Simulation summary

compound, symmetry, system, method, result, observed
ordered Mg0.5Hg0.5O, No. 166, -, r2SCAN, me* 0.49 m_e, -
ZnGaAsS, R3m, -, HSE06+D3, net spin moment 0.0 μB per atom, -
SrPt2Cd4, P42/mnm, (110) surface, r²SCAN+rVV10, γ_surf 1.1 J/m2, -
In5 Ir1 Mg1, No. 123, (001) slab, r2SCAN, γ_surf 0.6 J/m2, -
In3AlN4, Cm, -, DD-RSH-CAM with spin-orbit coupling, theoretical lowest direct band-to-band transition energy minus band gap in DD-RSH-CAM 0.00 eV, -
Co1 Fe8, No. 148, -, r2SCAN, B0 180 GPa, -
TiWB2, Amm2, -, G0W0 from r²SCAN, G0W0 electron lifetime at 2 eV 12.38 fs; G0W0 electron inelastic mean free path at 2 eV 6.6 nm; G0W0 electron inelastic mean free path at 5 eV 0.9 nm; inelastic lifetime τ of 2 eV holes in the G0W0 approximation 15.4 fs; inelastic mean free path (IMFP) of 2 eV holes from G₀W₀ 4.7 nm, -
NiAs-type BeTe, No. 194, -, r²SCAN+rVV10, E_f 0.1 eV per atom, -
Zr3Ta2C5, R-3m, -, "phonons alone in r²SCAN, at 300 K", electronic mean free path ℓ at room temperature calculated with r²SCAN 6.2 nm, -
Cu2 S3 Si1, No. 14, -, r2SCAN, theoretical energy band gap 1.6 eV, Cu2 S3 Si1 (Cc): band gap = 2.56 eV (powder)
Ir1 Li1, No. 187, -, r2SCAN, mean atomic volume 13 Å³ per atom, volume = 13.36 Å³/atom (diffraction)
K2PbO3, Cmc21, -, r2SCAN, mean atomic volume 19 Å³ per atom, K2PbO3 (P63/mcm): volume = 15.87 Å³/atom (diffraction)
Zn3InGaO6, R3m, -, a fit to the RPA's screening (on r²SCAN's bands), inverse screening length 1.41 Å⁻¹, -
Ba1 Ni1 O2, No. 63, -, r²SCAN+U, B0 85 GPa, -
Ge1 Te1, No. 62, -, r²SCAN+rVV10, density 5.87 g/cc; decomposition energy (negative if stable) 57 meV atom⁻¹; cohesive energy of the solid 3.29 eV per atom, "Ge1 Te1 (R3m): density = 6.14 g/cm³, cohesive energy = 589 kJ/mol (heats of formation)"
Co1 Dy2 Ga6, No. 225, -, "r²SCAN, with independent particles", imaginary part of the film's refractive index at 193 nm 2.61; Re(ñ) of the film at 193 nm 1.20, -